- Cd1 K1 Sb1 [No. 129], [110] axis strained uniaxially by -1.5%: DFT-PBEsol calculated bandgap energy 0.0 eV
- Ge2 Ni2 Pt3 Si3 [No. 65]: PBE+D3(BJ) calculated bandgap energy 0.0 eV
- Al8 As3 P2 Sb3 [No. 156]: HSE06@PBE calculated bandgap energy 0.8 eV
- Pt3 Se4 Zn1, ultrathin sheet: DFT-PBE calculated bandgap energy 0.3 eV
- CuBiPCl [R3m], at 1 GPa: RPBE calculated bandgap energy 0.7 eV
- cubic GeTe [Fm-3m]: DFT (LDA) calculated bandgap energy 0.4 eV [experimental value: GeTe (amorphous): optical gap = 0.5 eV (300 K, photon energy where absorption coefficient is 100 cm-1, optical absorption)]
- SnGeS2, sheet, on the lattice of SnGeSe2: DFT (LDA) calculated bandgap energy 1.5 eV
- Cd2SeTe [R3m]: DFT (r2SCAN) calculated bandgap energy 0.7 eV
- C1 N3 Nb4 [No. 221], constrained to the Hf₄CN₃ lattice: DFT-PBE calculated bandgap energy 0.0 eV
- O8 Si3 Sn1 [No. 12]: hybrid DFT (HSE06) calculated bandgap energy 5.3 eV
- wurtzite GaAs: HSE06@PBE calculated bandgap energy 1.1 eV [experimental value: GaAs (zincblende, F-43m): band gap = 1.42 eV (300 K, spectroscopic ellipsometry)]
- 2H-SnS₂, at 3 GPa: GW (G0W0@PBE) calculated bandgap energy 1.7 eV [experimental value: SnS2 (P-3m1) at ambient pressure: band gap = 2.17 eV]
- TiMo3S4Se4 [Pmm2], +3% biaxial strain in the (010) plane, other dimensions held: GFN1-xTB (tight binding) (remark: doubtful: it relaxed to a cell whose proportions differ from the given one's by over 8%) calculated bandgap energy 0.0 eV
- In1 N8 Sc7 [No. 12]: rVV10 calculated bandgap energy 0.5 eV
- Ti4MoN5 [R-3m], -2% biaxial strain in the (0001) plane: DFT-PBE calculated bandgap energy 0.0 eV
- Cd1 Pb1 S2 [No. 123]: DFT-PBEsol calculated bandgap energy 0.0 eV
- Ge2 Hf1 Ti1 [No. 59]: DFT (r2SCAN) calculated bandgap energy 0.0 eV
- HfSnTiN3 [P3m1]: DFT-PBE calculated bandgap energy 0.0 eV
- TiV [P-6m2]: DFT-PBE calculated bandgap energy 0.0 eV
- hexagonal-diamond Ge [P63/mmc]: hybrid DFT (HSE06) calculated bandgap energy 0.0 eV
- RhCu2Al3 [Fmm2], at 2.5 GPa: DFT-PBE calculated bandgap energy 0.0 eV
- Au2 K1 Li1 [No. 123], at 2 GPa: PBEsol+D3(BJ) calculated bandgap energy 0.0 eV
- Ni2 Sn1 W1 [No. 225], constrained to the Ni₂MnSn lattice: DFT (LDA) calculated bandgap energy 0.0 eV
- TiVO4 [I-4m2], started as I-4m2: r2SCAN+D3(BJ)-ATM calculated bandgap energy 0.0 eV